Formula & Symmetry & System & measured & Method & Remark & Result \\
\hline
ordered Ge$_{0.1}$Si$_{0.9}$ & R3m, #160 & As$_\text{Si}$ (site 4 of 9), 1 in every 27 substituted & - & DFT-PBE & - & a 3.888 Å; c-axis length 47.55 Å; average nearest-neighbor distance at the 4-coordinate dopant site 2.454 Å; volume change per atom 0.152 % \\
BiSbSe$_{2}$Te & P2/m, #10 & 2D form, 2-layer & - & DFT (LDA) & - & E$_{vac}$ − E$_{VBM}$ 5.4 eV \\
α-Sn & - & - & volume = 34.19 Å³/atom (diffraction) & DFT (LDA) & - & cell volume per atom 33 Å^3/atom \\
NbSiP & P4/nmm, #129 & neutral V$_\text{Si}$, 24 atoms per supercell & - & DFT-PBEsol & - & average displacement of first-nearest-neighbor atoms away from the defect site -0.040 Å; largest host-atom relaxation distance 0.114 Å \\
CoAl$_{6}$ & Immm, #71 & - & - & MEAM (force field) & - & cell volume per atom 15 Å^3/atom \\
theta-Al$_{2}$O$_{3}$(100) surface & - & slab thickness = 17.4 Å & Al2O3 (phase not stated): mean surface energy = 0.905 J/m² (polycrystal) & PET-OMat-S (machine-learned potential) & - & surface energy per unit area 0.6 J/m² \\
CeOS & P3m1, #156 & neutral V$_\text{O}$ (site 2 of 3), 36 atoms per supercell & - & DFT-PBEsol & - & calculated maximum gap around the Fermi energy 0.367 eV; calculated ε(lowest unoccupied) − ε(highest occupied) 0.000 eV \\
LiInS$_{2}$(11$\bar{2}$0) surface & R3m, #160 & slab thickness = 7.5 Å & bulk LiInS2 (Pna21): band gap = 3.56 eV (298 K) & HSE06@PBE & - & calculated direct band gap 3.581 eV \\
MgZnO2 & R-3m & (11-20) surface, 4.6 Å film & - & DFT-PBE & - & avg. NN distance r$_{NN}$ 2.028 Å; extent of the slab's atomic coordinates along the surface normal 2.955 Å; shortest interatomic distance 2.006 Å \\
TiSn2S6 & C2/m & sheet, 2 layers & - & PBE+D3(BJ) & - & E$_{vac}$ − E$_{VBM}$ 6.4 eV \\
ScAlO$_{3}$ & R3c, #161 & neutral V$_\text{Al}$, 40 atoms per supercell & - & DFT-PBEsol & - & average displacement of first-nearest-neighbor atoms away from the defect site 0.162 Å; largest host-atom relaxation distance 0.285 Å \\
Ca$_{3}$ZnF$_{8}$ & Pm$\bar{3}$m, #221 & - & - & revPBE & doubtful: the cell and its end members may not have kept one structure & formation energy referenced to the Fm$\bar{3}$m phases of CaF$_{2}$ and ZnF$_{2}$ 17.74 meV per atom \\
ThSb$_{2}$ & - & thin film exposing the (100) face, ca. 9 Å thick & - & DFT (LDA) & - & mean density of states in a window of roughly ±0.2 eV centred on E$_{F}$ 0.682 states/eV per atom \\
LaTe$_{3}$ & - & 2D form & - & DFT-PBE & - & a 4.430 Å; thickness t measured between outermost atomic centres 9.573 Å \\
shandite-type Rh$_{3}$Pb$_{2}$Se$_{2}$ & - & As$_\text{Pb}$ (6-fold site), 1 in every 8 substituted & - & DFT-r2SCAN & - & a 5.785 Å; c-axis length 14.39 Å; average nearest-neighbor distance at the 6-coordinate dopant site 2.647 Å; volume change per atom -1.249 % \\
NiFe & P-6m2 & - & Fe0.5Ni0.5 (alloy, Fm-3m): saturation moment per atom = 1.69 μB (experimental value quoted from Swartzendruber et al.) & DFT-PBE & - & net magnetization 1.5 μB per atom \\